First-principles data

formula	symmetry	case	theory	remark	result	measured
Y3TiSn2N2	P3m1, No. 156	-	PET-OMat-S (machine-learned potential)	-	bulk modulus B 96 GPa	-
BaIr	Pnma	-	SCAN	-	computed bandgap 0.00 eV	-
Fe7Co3PdNi3	P4mm, No. 99	-	DFT-PBEsol	-	density of electronic states g(E) within roughly 0.4 eV on either side of the Fermi level 0.993 states/eV per atom; electron spin polarization in an energy window around EF -44.87 %; largest single-site spin moment (m_max) 2.771 Bohr magnetons	-
Nb5CN4	R-3m	at 15 GPa	DFT-PBEsol	-	average volume per atom 10.2 Å³ per atom	-
Mn3FeB3C	Pm, No. 6	+0.8% biaxial strain in the (001) plane	DFT-r2SCAN	-	magnetic moment per atom 1.06 Bohr magnetons per atom	-
K2GeBr6	I4/m, No. 87	on the lattice of K2GeCl6	DFT-r2SCAN	-	average nearest-neighbor distance ⟨dNN⟩ 2.623 Å; avg. 1NN shell distance (Br site) 2.447 Å	-
Sc2GeS4	C2/m, No. 12	-	SCAN0	-	computed bandgap 1.96 eV	-
VGaF3	Pm-3m, No. 221	+2% biaxial strain in the (001) plane	PBEsol+U	-	magnetic moment per atom 0.00 Bohr magnetons per atom	-
SrLi2Se2	I41/amd	-	DFT-r2SCAN	-	direction-averaged hole mass mh (harmonic mean) 0.599 m_0	-
HgMn6Te7	I-4m2, No. 119	-	DFT-r2SCAN	-	mass per unit volume 5.144 g/cm^3; average nearest-neighbor distance ⟨dNN⟩ 2.764 Å; length of lattice vector a 4.535 Å; c-axis lattice parameter 44.69 Å; avg. NN distance at the Mn site (4 neighbors) 2.762 Å	-
Si2SbTe2Se	Pm, No. 6	-	r²SCAN+rVV10	-	avg. 1NN shell distance (Si site) 2.681 Å	-
PtCuAl3	Imm2, No. 44	-	PET-OMat-S (machine-learned potential)	without LO-TO splitting	ω_max(Γ) 399 cm^-1	-
BaCuAsF	P4/nmm, No. 129	-	DFT-PBEsol	-	average volume per atom 19.7 Å³ per atom	-
1T-SnS2	-	-	HSE06+D3	-	computed smallest valence-to-conduction band gap at the same k-point 2.831 eV; direction-averaged hole mass mh (harmonic mean) 0.548 m_0	smallest direct gap = 2.88 eV (CdI2 type (C6), direct transition, optical absorption)
Cd2Be3Se5	I-4m2, No. 119	-	revTPSS	doubtful: it includes the strain energy of another functional's geometry	ΔEf -0.65 eV per atom	-
TiRuSi	Pnma, No. 62	-	DFT-PBEsol	-	average volume per atom 14.2 Å³ per atom	TiRuSi (Ima2): volume = 14.16 Å³/atom (diffraction)
PbSn2Se3	P-3m1, No. 164	-	PET-OMat-S (machine-learned potential)	-	average volume per atom 28.5 Å³ per atom	-
HgZnO2	R-3m	-2.4% biaxial strain in the (10-10) plane, other dimensions held	DFT-r2SCAN	-	me* 0.40 m_0	-
monoclinic Ba2BiTaO6	-	+2% uniaxial strain along [100]	DFT-PBEsol	-	static relative permittivity 81.7	-
MgMo5Te8	F-43m, No. 216	-	DFT-HSE06	-	me* 1.35 m_0	-
ordered Ge0.875Si0.125	Cm, No. 8	-	PET-OMAD-S (machine-learned potential)	-	average volume per atom 22.4 Å³ per atom	-
Hg3S2Te	Cm, No. 8	-	DFT-r2SCAN	-	average volume per atom 29.0 Å³ per atom	-
ZnTiO3	R-3, No. 148	-	N12	doubtful: it includes the strain energy of another functional's geometry	ΔEf -2.34 eV per atom	-
Cs2SiAsP	Ima2, No. 46	-	DFT-HSE06	-	computed bandgap 1.90 eV	-